{"formula": "monoclinic Cu2GeS3", "xc": "MACE-MPA-0 (machine-learned potential)", "volume [Å³/atom]": 19}
{"formula": "BaP3", "sg": "C2/m", "xc": "mBEEF", "volume [Å³/atom]": 25}
{"formula": "Ti5Co7", "sg": "P-3m1", "xc": "DFT-PBEsol", "volume [Å³/atom]": 12}
{"formula": "TaAuZn2", "sg": "Cmmm", "xc": "BEEF-vdW", "volume [Å³/atom]": 16}
{"formula": "Y3RhNi", "sg": "P2_1/m", "xc": "PET-OMat-S (machine-learned potential)", "volume [Å³/atom]": 23}
{"formula": "MnGaGe", "sg": "P4/nmm", "xc": "DFT-HSE06", "volume [Å³/atom]": 17}
{"formula": "HfSnGe2O8", "sg": "Cmmm", "xc": "r2SCAN+rVV10", "volume [Å³/atom]": 11}
{"formula": "TlSbTeO6", "sg": "P312", "xc": "DFT-r2SCAN", "volume [Å³/atom]": 17}
{"formula": "vacancy-ordered double perovskite Cs2TeCl6", "observed": "volume = 31.65 Å³/atom (diffraction)", "xc": "MS2", "volume [Å³/atom]": 33}
{"formula": "Mg2NiO3", "sg": "P-3m1", "xc": "rigid-ion Morse (force field)", "volume [Å³/atom]": 9}
{"formula": "HfTi2C2N", "sg": "P3m1", "xc": "PET-OMat-S (machine-learned potential)", "volume [Å³/atom]": 11}
{"formula": "Zr2CrZn", "sg": "P4/mmm", "xc": "PET-OMat-S (machine-learned potential)", "volume [Å³/atom]": 18}
{"formula": "Zr3VIn2C2", "sg": "P3m1", "xc": "DFT-PBEsol", "volume [Å³/atom]": 17}
{"formula": "NbW5CN5", "sg": "Pm", "xc": "DFT-PBEsol", "volume [Å³/atom]": 10}
{"formula": "Pb2GeSe3", "sg": "C2/m", "xc": "PET-OMAD-S (machine-learned potential)", "volume [Å³/atom]": 26}
{"formula": "CoRhNi4Al8", "sg": "P2/m", "xc": "PET-OMat-S (machine-learned potential)", "volume [Å³/atom]": 13}
{"formula": "W2SeTe3", "sg": "Pmc21", "xc": "rVV10", "volume [Å³/atom]": 25}
{"formula": "NiPt3Ag5", "sg": "Imm2", "xc": "SevenNet-l3i5 (machine-learned potential)", "volume [Å³/atom]": 17}
{"formula": "Sc2MnGaC", "sg": "C2/m", "xc": "DFT-PBEsol", "volume [Å³/atom]": 15}
{"formula": "Mg2HgZnSe4", "sg": "I-42m", "xc": "WC", "volume [Å³/atom]": 26}
{"formula": "Nb3Au", "sg": "P4/mmm", "observed": "Nb3Au (Pm-3n): volume = 17.73 Å³/atom (diffraction)", "xc": "DFT-PBEsol", "volume [Å³/atom]": 17}
{"formula": "TiW3N4", "sg": "Imm2", "xc": "r2SCAN+D3(BJ)", "volume [Å³/atom]": 10}
{"formula": "SrFeSn3", "sg": "Fmm2", "xc": "DFT-PBEsol", "volume [Å³/atom]": 24}
{"formula": "Ta4InPbC2", "sg": "Amm2", "xc": "DFT-r2SCAN", "volume [Å³/atom]": 16}
{"formula": "Sc4TeS3Se", "sg": "P-1", "xc": "DFT-PBEsol", "volume [Å³/atom]": 21}
{"formula": "KSmPdO3", "sg": "C2/m", "observed": "volume = 15.23 Å³/atom (294 K, diffraction)", "xc": "DFT-PBEsol", "volume [Å³/atom]": 15}
{"formula": "Co2PtNi6", "sg": "C2/m", "xc": "DFT-PBEsol", "volume [Å³/atom]": 11}
{"formula": "Ba3GeO", "sg": "I4/mcm", "xc": "DFT-PBEsol", "volume [Å³/atom]": 30}
{"formula": "ordered Ba0.25Sr0.75Se0.25Te0.75", "sg": "Amm2", "xc": "DFT-PBEsol", "volume [Å³/atom]": 36}
{"formula": "Ca5Ag", "sg": "C2/m", "xc": "DFT-r2SCAN", "volume [Å³/atom]": 37}
{"formula": "ordered Hf0.6Zr0.4S1.2Se0.8", "sg": "Cm", "xc": "r2SCAN+D3(BJ)", "volume [Å³/atom]": 24}
{"formula": "Ti12Zn3Sn", "sg": "Im-3m", "xc": "SG4", "volume [Å³/atom]": 16}